DFT results

When Cd5HgS3TeSe2 (space group Pm) is calculated with PBE, the formation energy is -0.51 eV atom⁻¹.
We ran SevenNet-l3i5+D3(BJ) (machine-learned potential) on ordered CdBr1.5Cl0.5 (space group Fmm2, #42) and found that its formation energy is -1.03 eV atom⁻¹.
We ran PBE on BaFe2P2O8 (space group P-1, #2) and found that its formation energy is -2.14 eV atom⁻¹.
When the barium strontium tin oxide Ba3SrSn4O12 (space group P-42m, #111) is calculated with MACE-MPA-0 (machine-learned potential), the formation energy is -2.33 eV atom⁻¹.
When Al2Cu (I4/mcm) is measured, the formation enthalpy is -9.75 kcal/mol (298 K). When fluorite-type Al2Cu is calculated with PBEsol, the formation energy is -0.18 eV atom⁻¹.
When ordered Sn0.4Ge0.6 (space group C2/m, #12) is calculated with MACE-MPA-0 (machine-learned potential), the formation energy is 0.05 eV atom⁻¹.
When ordered Zn0.25Cd0.75O (space group P-43m, #215) is calculated with SevenNet-0 (machine-learned potential), the formation energy is -1.13 eV atom⁻¹.
When B2S2Te (space group P-3m1, #164) is calculated with LDA (remark: doubtful: it includes the strain energy of another functional's geometry), the formation energy is 0.04 eV atom⁻¹.
In experiments on CoP (Pnma), the formation enthalpy is -35 kcal/mol, or -0.759 eV/atom (298 K). When orthorhombic cobalt monophosphide is calculated with LDA (remark: doubtful: it includes the strain energy of another functional's geometry), the formation energy is -0.76 eV atom⁻¹.
Experimentally, Sb2Se3 (Pnma) has a formation enthalpy of -127.9 kJ/mol, or -0.2651 eV/atom (powder, 298.15 K, direct-synthesis block calorimetry). We ran PBE+D3(BJ) on Sb2Se3 (antimony selenide) (space group Pnma, #62) and found that its formation energy is -0.26 eV atom⁻¹.
When Nb3CN2 (space group C2/m, #12) is calculated with PBEsol, the formation energy is -1.04 eV atom⁻¹.
We ran MACE-MPA-0 (machine-learned potential) on TaNb2AsP2 (space group Cm, #8) and found that its formation energy is -0.83 eV atom⁻¹.
When a nanosheet of GeBi2Te4 (space group R-3m, #166) (1-layer) is calculated with r²SCAN (remark: doubtful: it includes the strain energy of another functional's geometry), the formation energy is -0.18 eV atom⁻¹.
We ran PBE+D3(BJ) on a nanosheet of ordered In0.5Ga0.5Se (space group P-3m1, #164) (1-layer) and found that its formation energy is -0.44 eV atom⁻¹.
When NbSeTe (space group P-3m1) is calculated with rev-vdW-DF2 (remark: doubtful: it includes the strain energy of another functional's geometry), the formation energy is -0.63 eV atom⁻¹.
When Ca2PbO4 (calcium plumbate) (space group Pbam, #55) is calculated with PBE, the formation energy is -2.16 eV atom⁻¹.
We ran PBEsol on InGa3AlBP6 (space group P1) and found that its formation energy is -0.32 eV atom⁻¹.
We ran r²SCAN on Ni6Al5In4 (space group R3) (remark: doubtful: it includes the strain energy of another functional's geometry) and found that its formation energy is -0.41 eV atom⁻¹.
When LaCuOSe (lanthanum copper oxyselenide) (space group P4/nmm, #129) is calculated with PBEsol, the formation energy is -2.07 eV atom⁻¹.
We ran PBE+D3(BJ) on HfSeTe (space group P3m1, #156) and found that its formation energy is -1.07 eV atom⁻¹.
Experimentally, CdF2 (Fm-3m) has a formation enthalpy of -700.4 kJ/mol, or -2.42 eV/atom (298 K, fluorine bomb calorimetry). We ran LDA on fluorite CdF2 (space group Fm-3m) (remark: doubtful: it includes the strain energy of another functional's geometry) and found that its formation energy is -2.30 eV atom⁻¹.
We ran RPBE on YSc2AlGa2N6 (space group Pmm2, #25) (remark: doubtful: it includes the strain energy of another functional's geometry) and found that its formation energy is -1.02 eV atom⁻¹.
We ran SCAN on the scandium aluminum bismuth oxide Sc2AlBiO6 (space group R3, #146) and found that its formation energy is -3.05 eV atom⁻¹.
We ran MACE-MPA-0 (machine-learned potential) on ordered Ta1.5Nb0.5O5 (space group Pm, #6) and found that its formation energy is -2.89 eV atom⁻¹.